DFT results

[DFT-PBE] paraelectric hexagonal YMnO3 in P63/mmc, +1% biaxial strain in the (10-10) plane (remark: doubtful: the cells may differ in a second way, such as a distortion that only some of them made, so their differences needn't come from the stated change): average nearest-neighbor distance = 1.990 Å, distance from manganese to the furthest atom in its first coordination sphere = 2.314 Å
[DFT-PBEsol] HfSnO4 (hafnium tin oxide) in P-4m2: unit-cell edge length a = 3.558 Å, unit cell dimension c = 5.309 Å, ρ_calc = 8.923 g/cm3, average nearest-neighbor distance = 2.036 Å
[PET-OMat-S (machine-learned potential)] Ta3Ni4 in R-3 (remark: without LO-TO splitting): highest-frequency Γ mode without LO–TO splitting = 242 cm^-1
[DFT-PBE] La2CrO6 in I-42m, -0.5% biaxial strain in the (001) plane: strain perpendicular to the (001) plane = 0.536 %
[DFT-PBEsol] Mg3PAs in Cmme: ρ_calc = 2.655 g/cm3, average nearest-neighbor distance = 2.605 Å, unit-cell edge length a = 8.465 Å, lattice parameter b = 8.705 Å, unit cell dimension c = 6.070 Å, mean first-shell distance at the Mg site = 2.732 Å
[DFT-PBEsol] intermetallic RuNi in P4/mmm: volume per atom = 12 Å^3/atom
[DFT-PBEsol] Sn2Pt2S4Te3Se, two-dimensional (2D) nanosheet (remark: doubtful): ionization potential = 4.7 eV
[LDA (VWN)] intermetallic Ru2Cu in P4/mmm, same cell size and shape as Al2Cu: DOS within ~0.2 eV of EF = 1.724 states/eV per atom, mean Fermi speed = 3.331 10⁵ m/s, max. atomic spin moment ms = 0.000 Bohr magnetons
[PET-OMat-S+D3(BJ) (machine-learned potential)] Se in P3121, +3% biaxial strain in the (0001) plane: volume per atom = 26 Å^3/atom [observed: unstrained Se (P3221): volume = 27.10 Å³/atom (diffraction)]
[WC] Ti3Mo3CN5 in P3m1: calculated band gap = 0.0 eV
[LAK] NASICON-type RbSn2P3O12, under uniaxial strain of +1.6% in the [0001] direction, other dimensions fixed: calculated band gap = 4.6 eV
[WC] zirconium diselenide in Fm-3m: mean Fermi speed = 3.514 10⁵ m/s
[PET-MAD-S 1.6 (machine-learned potential)] InSc3Al2N6 (indium scandium aluminum nitride) in P3m1: volume per atom = 13 Å^3/atom
[GFN1-xTB (tight binding)] GaAl5As6 (gallium aluminum arsenide) in Cm, [100] axis strained uniaxially by -2%: ΔE vs. the undeformed cell = 2.231 meV per atom, uniaxial tensile stress (negative in compression) = -1.607 GPa
[DFT-PBE] CoIr2Si6 (cobalt iridium silicide) in P-3m1, [1-100] axis strained uniaxially by +2%: unit-cell edge length a = 4.008 Å, unit cell dimension c = 9.757 Å, ρ_calc = 7.609 g/cm3, average nearest-neighbor distance = 2.389 Å, d_min(Si–first shell) = 2.294 Å, distance from silicon to the furthest atom in its first coordination sphere = 2.991 Å
[DFT-r2SCAN] Sn2ZrTiO6 (tin zirconium titanium oxide) in P4/mmm (remark: doubtful: it includes the strain energy of another functional's geometry): E_form = -2.4 eV atom⁻¹